First-principles data

compound	symmetry	system	functional	result	lab value
Li3CoF5	P21/c	-	harmonic phonons (r2SCAN+U, with PBEsol+U's Born charges)	minimum Γ-point optical phonon frequency using r2SCAN with a Hubbard U correction (imaginary modes negative) -30 cm^-1; r2SCAN+U maximum zone-center phonon frequency without the nonanalytic correction 560 cm^-1; minimum phonon frequency over cell-doubling q-points calculated with r2SCAN+U (negative values indicate imaginary modes) -8 cm^-1; r2SCAN+U most negative phonon frequency (0 if no imaginary modes) -30 cm^-1; highest lattice vibrational frequency from r2SCAN with a Hubbard U correction 627 cm^-1	-
O2-LiCoO2	P63mc	-	r2SCAN+U, harmonic	minimum Γ-point optical phonon frequency using r2SCAN with a Hubbard U correction (imaginary modes negative) 65 cm^-1; r2SCAN+U maximum zone-center phonon frequency without the nonanalytic correction 696 cm^-1; minimum phonon frequency over cell-doubling q-points calculated with r2SCAN+U (negative values indicate imaginary modes) 46 cm^-1; r2SCAN+U most negative phonon frequency (0 if no imaginary modes) 0 cm^-1; highest lattice vibrational frequency from r2SCAN with a Hubbard U correction 715 cm^-1; r²SCAN+U mean phonon frequency ⟨ω⟩ 436 cm^-1	LiCoO2 (R-3m): highest zone-centre phonon 594 cm⁻¹ (powder, Raman mapping)
MnLi₂F₅	C2/c	-	harmonic phonons (r2SCAN+U, with PBEsol+U's Born charges)	minimum Γ-point optical phonon frequency using r2SCAN with a Hubbard U correction (imaginary modes negative) 100 cm^-1; r2SCAN+U maximum zone-center phonon frequency without the nonanalytic correction 604 cm^-1; minimum phonon frequency over cell-doubling q-points calculated with r2SCAN+U (negative values indicate imaginary modes) 62 cm^-1; r2SCAN+U most negative phonon frequency (0 if no imaginary modes) 0 cm^-1; highest lattice vibrational frequency from r2SCAN with a Hubbard U correction 686 cm^-1; r²SCAN+U mean phonon frequency ⟨ω⟩ 306 cm^-1	-
NaVF3	Pnma	-	harmonic phonons (r2SCAN+U, with PBEsol+U's Born charges)	minimum Γ-point optical phonon frequency using r2SCAN with a Hubbard U correction (imaginary modes negative) 78 cm^-1; r2SCAN+U maximum zone-center phonon frequency without the nonanalytic correction 500 cm^-1; minimum phonon frequency over cell-doubling q-points calculated with r2SCAN+U (negative values indicate imaginary modes) 52 cm^-1; r2SCAN+U most negative phonon frequency (0 if no imaginary modes) 0 cm^-1; highest lattice vibrational frequency from r2SCAN with a Hubbard U correction 555 cm^-1; r²SCAN+U mean phonon frequency ⟨ω⟩ 256 cm^-1	-
NiLiO₂	I4₁/amd	-	r2SCAN+U, harmonic	minimum Γ-point optical phonon frequency using r2SCAN with a Hubbard U correction (imaginary modes negative) 190 cm^-1; r2SCAN+U maximum zone-center phonon frequency without the nonanalytic correction 573 cm^-1; minimum phonon frequency over cell-doubling q-points calculated with r2SCAN+U (negative values indicate imaginary modes) -253 cm^-1; r2SCAN+U most negative phonon frequency (0 if no imaginary modes) -253 cm^-1; highest lattice vibrational frequency from r2SCAN with a Hubbard U correction 580 cm^-1	NiLiO2 (R-3m): highest zone-centre phonon 545 cm⁻¹ (powder, Raman scattering)
Co₂LiO₄	P2/m	element: Li	harmonic phonons (r2SCAN+U, with PBEsol+U's Born charges)	minimum Γ-point optical phonon frequency using r2SCAN with a Hubbard U correction (imaginary modes negative) 155 cm^-1; r2SCAN+U maximum zone-center phonon frequency without the nonanalytic correction 639 cm^-1; minimum phonon frequency over cell-doubling q-points calculated with r2SCAN+U (negative values indicate imaginary modes) 48 cm^-1; r2SCAN+U most negative phonon frequency (0 if no imaginary modes) 0 cm^-1; highest lattice vibrational frequency from r2SCAN with a Hubbard U correction 703 cm^-1; r²SCAN+U mean phonon frequency ⟨ω⟩ 433 cm^-1	-
LuTiO3	Pnma	-	r2SCAN+U, harmonic	minimum Γ-point optical phonon frequency using r2SCAN with a Hubbard U correction (imaginary modes negative) 78 cm^-1; r2SCAN+U maximum zone-center phonon frequency without the nonanalytic correction 642 cm^-1; minimum phonon frequency over cell-doubling q-points calculated with r2SCAN+U (negative values indicate imaginary modes) 61 cm^-1; r2SCAN+U most negative phonon frequency (0 if no imaginary modes) 0 cm^-1; highest lattice vibrational frequency from r2SCAN with a Hubbard U correction 668 cm^-1; r²SCAN+U mean phonon frequency ⟨ω⟩ 334 cm^-1	-
NiLi₂F₄	I4/mmm	-	harmonic phonons (r2SCAN+U, with PBE+U's Born charges)	minimum Γ-point optical phonon frequency using r2SCAN with a Hubbard U correction (imaginary modes negative) 158 cm^-1; r2SCAN+U maximum zone-center phonon frequency without the nonanalytic correction 468 cm^-1; minimum phonon frequency over cell-doubling q-points calculated with r2SCAN+U (negative values indicate imaginary modes) 100 cm^-1; r2SCAN+U most negative phonon frequency (0 if no imaginary modes) 0 cm^-1; highest lattice vibrational frequency from r2SCAN with a Hubbard U correction 609 cm^-1; r²SCAN+U mean phonon frequency ⟨ω⟩ 293 cm^-1	-